Calculated properties

* Si adatom on the Si/Ti-terminated (110) surface of FeB-type TiSi, surface reconstruction not considered: GGA-PBEsol (remark: the same calculation in r2SCAN missed its lab check on pure metals' adatoms; another, rearranged cut of this plane is lower; this ideal face wouldn't be stable in equilibrium) Em (∥ [001]) 1.40 eV, migration barrier perpendicular to [001] 1.62 eV
* the reaction CCHOH* + O* → CCHO* + OH* on Ru(0001): optB88-vdW//rev-vdW-DF2 (remark: the same calculation in rev-vdW-DF2 missed its lab check; the top lies below the separated reactants or products) ETS − EIS, with the reactants adsorbed separately as the initial state 0.42 eV
* the reaction CH3CO* → CH3C* + O* on Cu(111): r2SCAN+rVV10//rev-vdW-DF2 (remark: the same calculation in rev-vdW-DF2 missed its lab check) activation energy (Ea) relative to the adsorbed reactant state 1.58 eV
* otherwise H-capped (000-1) surface of the 4H polytype of SiC, reaction SiH2Cl* + H* → SiH2* + HCl(g) (elimination from an adsorbed fragment; the group's Cl leaves with the other site's H, and its Si atom bonds to that site) at two neighbouring top atoms (C-SiH2Cl and C-H), 0.98 nm² supercell: transition-state theory on RPBE//r2SCAN+rVV10 (remark: not checked against measurements) log₁₀(k/s⁻¹) for barrier crossing at 1100 °C 3.4, log₁₀(k/s⁻¹) for barrier crossing at 1350 °C 4.9, log₁₀(k/s⁻¹) for barrier crossing at 1600 °C 6.0
* the first transition state in the aqueous cleavage of the Si-N bond of Si(OSiH3)2(OH)-NHSiH3 (a cluster model of silicon oxynitride) by water (helped by H3PO4), 3 further explicit waters, etchant at 1 mol/L, associative path; at this point: Si-O forms: B3LYP-D4/C-PCM Si–N(leaving group) distance 1.876 Å, modulus of the imaginary frequency ωi 134 cm^-1, interatomic distance r(Si-O) for the developing bond 2.334 Å, angle between the forming bond and the leaving-group bond 177 deg
* TiC(100)-supported Ag_2 cluster (bare support), lowest-energy structure found, unreacted with the surface: RPBE (remark: the same calculation in r2SCAN+rVV10 missed its lab check) energy per atom to break the cluster up completely into isolated adatoms on the surface 0.18 eV, detachment energy of one atom to an isolated adatom 0.36 eV, energy per atom relative to the bulk metal 0.81 eV, Eb = (E_slab + n E_atom − E_cluster/slab)/n 1.20 eV
* gaseous V(SiH3)Cl3: PBE0-D3(BJ) dipole moment 0.78 D, E_HOMO -7.75 eV, calculated HOMO-LUMO separation 3.77 eV, zero-point correction 74.7 kJ/mol, standard entropy S° at 298 K 409 J/(mol K), harmonic wavenumber of the strongest infrared band 825 cm^-1
* dissociative attachment of a free electron to CH2CHO (gas phase, products CHCHO⁻ and H), parent molecule: vinoxy radical: PBE0-D3(BJ)//ωB97X-D3(BJ) (remark: not checked against measurements) thermodynamic threshold energy at 0 K 2.87 eV
* the gas-phase reaction Hf(SiMe3)Cl3 → HfCl3 + SiMe3: a collision-limit estimate on ωB97M-V//PBE0-D3(BJ) (remark: not checked against measurements) upper-bound log10 k(p→∞) at 200 °C, with k in s⁻¹ -9.5, upper-bound log10 k(p→∞) at 300 °C, with k in s⁻¹ -4.5, upper-bound log10 k(p→∞) at 400 °C, with k in s⁻¹ -1.0
* Ir3 Si4 (Pnma, No. 62): rev-vdW-DF2 closest Ir–Ir separation 2.918 Å, minimum Ir-Si distance 2.325 Å, closest Si–Si separation 2.628 Å
* SiBr4 on amorphous Al2O3 with 7.2 OH/nm², adsorbed as the whole molecule, 0.90 per square nanometre: RPBE-D3//r2SCAN+rVV10 (remark: not checked against measurements; one small patch, and a learned potential made the glass; the surface is metastable, as it has a lower form; at best metastable, as a reacted form is lower in r2SCAN+rVV10) E_ads (negative for stable adsorption) -0.79 eV
* the gas-phase dissociative electron attachment e⁻ + CHClBrI → CClBrI⁻ + H: ωB97M-V//ωB97X-D3(BJ) (remark: not checked against measurements) thermodynamic threshold energy at 0 K 1.69 eV
* amorphous SiO2 slab carrying 4.1 F atoms per nm² of surface, etch step (*O)2SiF2 + HF(g) + NH3(g) → (*O)SiF3 + *OH + NH3(g) (HF breaking the Si-O back bond, with NH3 as the proton's relay), at the silicon atom that originally has 1.56 and 1.58 Å Si-F bonds and 1.60 and 1.61 Å Si-O bonds, losing the 1.61 Å bond, 1.45 nm² per cell: RPBE//r2SCAN+rVV10 (remark: r2SCAN+rVV10 missed its lab check on barriers; a barrierless path may exist; a higher saddle may lie on the way; one patch of a glass that a learned potential made; one site of one small amorphous model; the saddle covers only a later part of the step; the saddle covers only part of the step; the surface is metastable, as it has a lower form) Ea,rev (from adsorbed products) 0.21 eV
* Cu2O (Pn-3m), P on O's site: HSE06 (remark: spin-orbit coupling matters here, and is left out; not checked against measurements) (0/1-) thermodynamic transition level above the valence band edge 0.70 eV, (0/1-) thermodynamic transition level below the conduction band edge 1.33 eV
* gaseous Fe(acac)2, name: bis(acetylacetonato)iron: binary-encounter-Bethe (BEB) theory on Hartree-Fock orbitals with an ωB97M-V threshold (remark: not checked against measurements; Hartree-Fock's electronic state may differ from DFT's) total ionization cross section at an incident electron energy of 50 eV 28.0 Å², total ionization cross section at an incident electron energy of 70 eV 30.5 Å², total ionization cross section at an incident electron energy of 100 eV 30.6 Å², total ionization cross section at an incident electron energy of 200 eV 25.5 Å², total ionization cross section at an incident electron energy of 500 eV 15.7 Å², total ionization cross section at an incident electron energy of 1000 eV 9.68 Å²
* dissociation of adsorbed SiF3I into adsorbed SiF2I and F on the Ni/Si-terminated NiSi(111) surface: RPBE//rev-vdW-DF2 (remark: not checked against measurements) reaction energy relative to isolated adsorbed species, without coadsorbate interactions -1.02 eV
* gaseous NH2F: PBE0-D3(BJ) N-H bond length (central atom to ligand) 1.019 Å, N-F bond length (central atom to ligand) 1.409 Å, IAO atomic charge at the N center -0.39 e, QTAIM atomic charge q(N) at the central atom -0.38 e
* NbAl3 (I4/mmm), interstitial F, under 1 bar each of HF and H2, if no compound forms: RPBE on rescaled r2SCAN geometries (remark: not checked against measurements) log₁₀ solubility of F (F/host atomic ratio) at 100 °C -37.3, log₁₀ solubility of F (F/host atomic ratio) at 400 °C -22.6, log₁₀ solubility of F (F/host atomic ratio) at 800 °C -15.7
* amorphous-phase InGaZnO4, Ga atom (neighbours O at 1.83, 1.84 and 1.92 Å; H at 1.62 Å; nearest metal In at 3.08 Å; 1.62 Å from the defect) at an O vacancy holding one H (charge +1; as H on metal; the missing O was bonded to 2 In and 1 Ga; nearest metals Ga at 1.8 Å, In at 2.2 Å, In at 3.0 Å, Ga at 3.7 Å and Ga at 3.7 Å): HSE06 on r2SCAN geometries (remark: such values missed their lab check; a learned potential made the glass; the sign means little, as η is near 1) C_Q (e²qQ/h) of ⁷¹Ga -17.7 MHz, EFG asymmetry parameter η 0.90
* gas-phase electron-impact dissociative ionization e + WCl5(OH2) → WCl5⁺ + H2O + 2e: ωB97M-V//ωB97X-D3(BJ) (remark: not checked against measurements; far from the other functionals) thermodynamic threshold energy at 0 K 9.46 eV
* Ge1 Rh2 (Pnma, No. 62), at the r2SCAN equilibrium geometry, lattice constants ordered b < a < c: r²SCAN ⟨vF⟩ 2.66 ×10⁵ m/s
* bare Ta(110), ordered monolayer of the phosphonic acid C4H11O3P (R-PO(OH)2 → RPO3H* + ½ H2, R = butyl), 4.35 molecules per nm², 1 per cell: rev-vdW-DF2 (remark: this kind of calculation missed its lab check) SAM thickness (uncoated surface's top atom to molecules' top atom, H atoms excluded) 7.6 Å
* clean (100) surface of TiN, I atom (bonded to Ti of the surface; one of 2 alike) of intact adsorbed SiH2I2, θ = 0.86 nm⁻²: r2SCAN ΔSCF on r2SCAN+rVV10 geometries (remark: its lab check passed, but had no case like this; partly dissociated, with a bond stretched by over 18%) Fermi-referenced I 3d5/2 XPS binding energy calibrated to a single measured peak 619.41 eV
* amorphous Cu50Ta50 with one added Mg atom, optimized from starting points in the largest free-volume pockets, avg. over sites: RPBE on r2SCAN geometries (remark: not checked against measurements; a learned potential made the glass) formation energy with μ_Mg = E(bulk Mg) 0.77 eV, saddle-point solution energy of the lowest-barrier hop vs. bulk Mg 2.06 eV
* Rh_4 adsorbed on pristine β-Mo2N(001), unreacted adsorbed state: r2SCAN+rVV10 (remark: this method missed its lab check; the slab's magnetism may be an artefact) energy of the heaped or upright form less the flat-lying form 0.98 eV
* zircon-type hafnium orthosilicate, P–H defect pair (P_Si–H_i), minimum-energy configuration at every charge state: DD-r2SCAN (remark: not checked against measurements) lowest principal elastic dipole moment at charge 0 (positive sign: defect expands the lattice) -4.2 eV, median of the three elastic dipole tensor eigenvalues for the defect with charge 0 (positive when the crystal tends to expand) 0.6 eV, P1 in the 0 charge state (elastic dipole principal values ordered P1 ≥ P2 ≥ P3, positive for dilatation of the crystal) 3.9 eV
* dissociative attachment of a free electron to FeOF2 (gas phase, products FeOF⁻ and F): PBE0-D3(BJ)//ωB97X-D3(BJ) (remark: not checked against measurements; the double hybrid and the other functionals disagree) thermodynamic threshold energy at 0 K 1.09 eV
* Ca1 Ni2 Si2 (I4/mmm, No. 139): r²SCAN a 3.961 Å, lattice parameter c 9.646 Å; vs observed: a = 3.987, c = 9.672 Å (diffraction)
* the aqueous cleavage of the Si-N bond of Si(NH2)F2-N(SiH3)2 (a cluster model of silicon nitride) by OH⁻, 3 further explicit waters, etchant at 1 mol/L, associative path: r2SCAN-D4/SMD//B3LYP-D4 (remark: this method missed its lab check) free energy of the pre-reaction complex with respect to the isolated reactants at 25 °C 26.9 kJ/mol, relative Gibbs energy of TS1 (Si-O bond forming and H transfer, 25 °C, separated reactants taken as zero) 43.2 kJ/mol, Gibbs free energy at 25 °C of adduct intermediate Int1 referenced to the infinitely separated reactants -50.8 kJ/mol, ΔG‡ of TS2 (2 H transfers) measured from the separated reactants at 25 °C -22.1 kJ/mol, relative Gibbs energy of the adduct INT2 (25 °C, separated reactants as zero) -21.6 kJ/mol, Gibbs free energy of TS3 (Si–O bond formation with H transfer) relative to the separated reactants at 25 °C 5.8 kJ/mol
* amorphous mixed oxide of indium, gallium and zinc in the atomic proportions 3:1:2, Zn atom (bonded to 4 O at 1.95 to 2.04 Å), non-defective cell, melt-quench realization 5: r²SCAN (remark: such values missed their lab check; a learned potential made the glass) ⁶⁷Zn quadrupole coupling constant (C_Q) 13.3 MHz, EFG asymmetry parameter η 0.63
* Ge1 Ru1 Sc1 (P-62m, No. 189), r2SCAN lattice parameters and atomic positions: r²SCAN product of bulk resistivity and electron mean free path for current along a, with constant mean free path 510 ×10⁻¹⁶ Ω m², ρλ along the c axis at constant λ 9.46 ×10⁻¹⁶ Ω m², constant-mean-free-path ρλ (harmonic mean over the three principal axes) 27.4 ×10⁻¹⁶ Ω m²
* gaseous La(OH), name: hydroxolanthanum: ωB97M-V//ωB97X-D3(BJ) (remark: not a one-electron transition, so may not be a spectrum's first strong band) La 6s AO contribution to the ionized MO (vertical ionization) 87 %, La 5d AO contribution to the ionized MO (vertical ionization) 9 %, RMS radius of the orbital vacated by vertical ionization 2.4 Å